DFT results

DFT-PBEsol predicts that FeCo5 (Cm) has an energy of formation of 0.03 eV per atom.
DFT-PBE gives Al incorporated on the Si sublattice (Al_Si) (site 8 of 9) in ordered Ge0.25Si0.75 (P3m1) (1 in 36) a lattice constant a of 3.929 Å, a lattice constant c of 19.22 Å, a mean distance from the doped site to its 4 nearest neighbours of 2.443 Å and a change in volume per atom of 0.570 %.
DFT-PBE predicts that ordered MgSn0.25Si0.25Ge0.5O3 (P1) (remark: doubtful) has a hole mass (harmonic mean over directions) of 4.213 m_e.
DFT-PBEsol gives the (111) face of L12 Mg3Sn (12.8 Å film) a mean distance to the nearest neighbour of 3.113 Å, a distance between the film's outermost nuclei of 10.30 Å and a shortest distance between two atoms of 3.103 Å.
DFT-HSE06 predicts that the (100) surface of Al3As2Sb (Imm2) (10.3 Å film) has an ionization potential of 5.62 eV.
MACE-MPA-0 (machine-learned potential) gives ordered Ba0.5Sr0.5TiO3 (Fm-3m) (remark: doubtful: the cell and its end members may not have kept one structure) an energy of mixing from SrTiO3 and BaTiO3 in the I4/mcm structure of 6.664 meV/atom.
In the lab, bulk PbBr2 (Pnma) shows an optical gap of 3.97 eV (8 K, polarized reflectance). GLLB-SC predicts that a sheet of lead dibromide (R-3m) (2 layers) has a calculated smallest direct gap of 4.856 eV.
PW91 gives the (11-20) face of Ti4SiPd (P-6m2) (6.7 Å film) a calculated band gap of 0.00 eV.